First-principles data

Within HSE06, ordered AlAs<sub>0.5</sub>Sb<sub>0.5</sub> in P-4m2, no. 115 is found to have a theoretical smallest valence-to-conduction band gap at the same k-point of 1.437 eV. MnNiAs2 in P-3m1 (-3.6% biaxial strain in the (0001) plane, other dimensions held) was studied in PBE (remark: not the ground state), where its theoretical band gap equals 0.00 eV. NaFeN in P63mc (-1% biaxial strain in the (10-10) plane) was studied in GW (G₀W₀@LDA), where its theoretical smallest valence-to-conduction band gap at the same k-point equals 0.692 eV. HfWMo2N4 in P2/m (at 8 GPa) was studied in PBE, where its lattice parameter a equals 4.953 angstrom, its unit cell dimension b equals 2.896 angstrom, its c-axis lattice parameter equals 5.746 angstrom, its mass density equals 12.30 g/cm^3, its average nearest-neighbor distance equals 2.182 angstrom and its shortest N–neighbor distance in the first coordination shell equals 2.165 angstrom. Within PBE, intermetallic RhCu<sub>2</sub>Al<sub>6</sub> in C2/m, no. 12 (at 15 GPa) (remark: doubtful) is found to have a D(E) averaged from about 0.2 eV below to about 0.2 eV above E<sub>F</sub> of 0.256 states/eV per atom. potassium platinum carbide (K<sub>2</sub>PtC<sub>2</sub>) in P-3m1, no. 164 (+2% biaxial strain in the (0001) plane) was studied in PBE, where its average volume per atom equals 25.3 Å³/atom. Within MACE-MPA-0 (machine-learned potential), BaMoO<sub>2</sub>S in P4/mmm, no. 123 is found to have a lowest zone-center optical phonon frequency (negative if imaginary) of -192.6 cm^-1. MoPt2-type VPt<sub>2</sub> was studied in r2SCAN, where its formation energy equals -0.60 eV/atom. Measurements on it find a formation enthalpy of -111.6 kJ/mol (direct synthesis calorimetry at 1473 K).